* monoclinic Pt3Pd2 (C2/m), (100) slab, 8.0 Å thin film: GGA-PBEsol density of states within about 0.2 eV of the Fermi level 1.726 states/eV per atom
* orthorhombic AuIn4 (Ccce): RPBE density of states within about 0.2 eV of the Fermi level 0.377 states/eV per atom
* hexagonal HfNi2Sb (P63/mmc), (10-10) slab, 10.8 Å thin film: GGA-PBEsol density of states within about 0.2 eV of the Fermi level 0.712 states/eV per atom
* Ni3Sn-type Mg0.75Cd0.25: LDA (VWN) density of states within about 0.2 eV of the Fermi level 0.340 states/eV per atom
* hexagonal iron germanide (P6/mmm): GGA-PBE density of states within about 0.2 eV of the Fermi level 0.767 states/eV per atom, spin polarisation near the Fermi level -47.31 %, largest spin moment on one atom 1.431 μB; vs measured: ordered moment = 1.5 μB (B35-type hexagonal kagome (CoSn type), single crystal, for Fe, neutron scattering)
* NbV, slab model of the (010) surface, film thickness ~14 Å, {110}-oriented with respect to the parent cubic axes: GGA-PBEsol density of states within about 0.2 eV of the Fermi level 1.448 states/eV per atom
* L12 LaPd3, (111) slab, 9.6 Å thin film: optB88-vdW density of states within about 0.2 eV of the Fermi level 0.357 states/eV per atom
* epsilon-Ag3Sn (Pmmn), (001) slab, 5.3 Å thin film: PBEsol+SOC density of states within about 0.2 eV of the Fermi level 0.394 states/eV per atom